First-principles data

SnTe, sheet
functional: PBE
formation energy per atom: -0.23 eV/atom

Fe17Sc2C3 (R-3m), +1.2% [0001] uniaxial strain
functional: PBEsol
magnetic moment: 1.33 Bohr magnetons per atom

ScNbO4 (P-4m2)
functional: optB86b-vdW
calculated Eg (direct): 2.134 eV
lab value: ScNbO4 (monoclinic wolframite-type, P2/c): band gap = 4.8 eV (powder, UV-vis diffuse reflectance)

willemite-II Si3N4 (I-43d), +2% uniaxial strain along [111]
functional: GFN1-xTB (tight binding)
frequency of the lowest Γ-point optical mode (negative values denote imaginary frequencies): 234.5 1/cm

Co3Fe3Mn2 (Pmm2), +1.2% [100] uniaxial strain
functional: r²SCAN
magnetic moment: 2.37 Bohr magnetons per atom

Ni3Lu2B2C4 (Cmmm)
functional: PBE
largest local spin magnetic moment μ_spin: 0.000 μ_B

VTi3B4 (Pm), (001) in-plane biaxial strain of +2%
functional: PBE
longest V bond length in the first coordination shell: 2.314 Å
lattice strain perpendicular to the (001) planes: -0.932 %

SrFe2ZrO6 (Imm2), +1% biaxial strain in the (001) plane
functional: PBEsol
DOS within ~0.2 eV of EF: 0.540 states/eV per atom
spin polarization near EF: -74.21 %
largest local spin magnetic moment μ_spin: 2.626 μ_B
strain energy Es: 1.441 meV per atom
mean in-plane stress σ∥ (positive = tensile): 2.393 GPa

Nb2TaC3 (Immm)
functional: optB88-vdW
formation energy per atom: -0.70 eV/atom

V4HgCdO8 (F-43m)
functional: LDA
remark: not the ground state
crystallographic density Dx: 6.746 g cm⁻³
average nearest-neighbor distance: 2.015 Å
lattice parameter a: 8.594 Å
average distance from the Hg site to its 4 nearest neighbors: 2.193 Å

Si3Ge2C3 (Cmm2)
functional: GFN1-xTB (tight binding)
calculated Eg (direct): 0.360 eV

MoCrC2 (R-3m)
functional: SevenNet-0 (machine-learned potential)
elastic constant C44: 64.26 GPa
ν_VRH: 0.425
polycrystalline longitudinal sound velocity: 6.402 km/s
shear sound speed (polycrystalline): 2.309 km/s
Debye temperature from elastic constants: 366.9 K

hexagonal BN, -2% [11-20] uniaxial strain
functional: GFN1-xTB (tight binding)
remark: doubtful
harmonic mean of the directional hole effective masses: 1.236 m_0

Sc2LuLaO6 (P-3m1)
functional: MACE-MPA-0 (machine-learned potential)
formation energy per atom: -3.66 eV/atom

θ-Ni2Si (P63/mmc), at 6 GPa
functional: r²SCAN
DOS within ~0.2 eV of EF: 0.522 states/eV per atom

Sn2KRbO3 (R-3m), (0001) in-plane biaxial strain of -0.5%
functional: SevenNet-0+D3(BJ) (machine-learned potential)
strain energy Es: 0.321 meV per atom
mean in-plane stress σ∥ (positive = tensile): -0.488 GPa

ScMn2BiO6 (R3), (0001) in-plane biaxial strain of -2.4%
functional: LDA
largest local spin magnetic moment μ_spin: 4.313 μ_B

Co7AgO8 (R-3m)
functional: AM05
remark: doubtful: it includes the strain energy of another functional's geometry
formation energy per atom: -0.55 eV/atom

delta-TiH2 (Fm-3m)
functional: rev-vdW-DF2
frequency of the lowest Γ-point optical mode (negative values denote imaginary frequencies): 1110 1/cm

PbSnSr2O6 (P4/mmm), under 4 GPa pressure
functional: SevenNet-l3i5 (machine-learned potential)
atomic volume: 14.4 Å^3/atom

V3WSe7Te (P3m1), same cell size and shape as WMo3Se7Te
functional: vdW-DF2
magnetic moment: 0.23 Bohr magnetons per atom

hcp Co
functional: PBE
DOS within ~0.2 eV of EF: 0.899 states/eV per atom
spin polarization near EF: -65.72 %
G_Hill: 105.0 GPa
Young's modulus (Voigt–Reuss–Hill average): 270.9 GPa
elastic constant C11: 360.7 GPa
elastic constant C12: 170.6 GPa
lab value: shear modulus = 76.3 GPa, Young's modulus = 207 GPa (298 K), C11 = 307.1 GPa (single crystal, 300 K), C12 = 165 GPa (hcp)

Zn3As2 (Pn-3m)
functional: PET-OMat-S (machine-learned potential)
formation energy per atom: 0.02 eV/atom
lab value: Zn3As2 (phase not stated): formation enthalpy = -133.9 kJ/mol (298 K)

β-SnSe, (010) in-plane biaxial strain of +1.5%
functional: rev-vdW-DF2
lattice parameter a: 4.325 Å
b: 11.74 Å
lattice parameter c: 4.343 Å
crystallographic density Dx: 5.954 g cm⁻³
average nearest-neighbor distance: 2.730 Å
shortest Sn–neighbor distance in the first coordination shell: 2.730 Å
lab value: unstrained SnSe (Pnma): density = 6.179 g/cm³ (273 K)

Sb2Se2Te, atomically thin sheet, biaxial in-plane strain ε = +2.25%
functional: PBEsol
remark: doubtful
E_vac − E_CBM: 5.12 eV

GaHgSeTe (P-6m2)
functional: r2SCAN+D3(BJ)
remark: doubtful: it includes the strain energy of another functional's geometry
formation energy per atom: -0.21 eV/atom

GaYSc3N5 (R3m)
functional: WC
remark: doubtful: the gap is so narrow that the bands may be inverted
harmonic mean of the directional hole effective masses: 0.574 m_0

AlGa2ScN4 (Pm)
functional: PBE
harmonic mean of the directional hole effective masses: 2.314 m_0

Ti2LaKO6 (I-42m)
functional: PBE
calculated energy band gap: 1.94 eV

ZnCdTe2 (P3m1), (0001) in-plane biaxial strain of -2.4%
functional: bond-order (force field)
remark: without LO-TO splitting
top zone-centre optical mode: 234 1/cm

Ni2CoCu (R-3m)
functional: PBEsol
DOS within ~0.2 eV of EF: 1.075 states/eV per atom
mean magnitude of the group velocity on the Fermi surface: 3.096 10⁵ m/s
spin polarization near EF: -67.85 %
largest local spin magnetic moment μ_spin: 1.666 μ_B
Drude plasma energy ħω_p averaged over directions: 6.406 eV
intraband plasma energy for polarisation parallel to the basal plane: 6.676 eV

AlInO3 (R3c), (0001) in-plane biaxial strain of +1.5%
functional: PBE
lattice strain perpendicular to the (0001) planes: -0.987 %